Simulation summary

Compound	Symmetry	System	Theory	Remark	Formation energy per atom [eV per atom]	observed
w-BN	P63mc, hexagonal	-	MACE-MPA-0 (machine-learned potential)	-	-1.2	formation enthalpy -263.2 kJ/mol (powder, 298.15 K, fluorine bomb calorimetry)
CdS6Zn5	P31m, trigonal	-	SevenNet-0 (machine-learned potential)	-	-0.8	-
B3C6N2P	P1, triclinic	-	PET-OMAD-S (machine-learned potential)	-	0.0	-
Bi5SbTe9	Cm, monoclinic	2D sheet, layer number N = 1	PBE+D3(BJ)	-	-0.1	-
MgO	Fm-3m	-	PBE	-	-2.5	formation enthalpy -143.84 kcal/mol (fcc, 298 K)
K2NbO6Ta	Fm-3m, cubic	-	SevenNet-l3i5 (machine-learned potential)	-	-2.6	-
InO3Sc	C2/m, monoclinic	-	MACE-MPA-0 (machine-learned potential)	-	-2.7	-
Li4Mg3Bi	Im-3m	-	PBE	-	-0.2	-
Ge3Mo8Si3TaV	C2, monoclinic	-	PET-OMat-S (machine-learned potential)	-	-0.3	-
Ge2HfO8Zr	I-4m2, tetragonal	-	PBEsol	doubtful: it includes the strain energy of another functional's geometry	-2.6	-
Bi3SbTe6	Cm, monoclinic	-	SevenNet-0+D3(BJ) (machine-learned potential)	-	-0.2	-
Fe3NiO4	Pm-3m	-	PBE	-	-0.8	-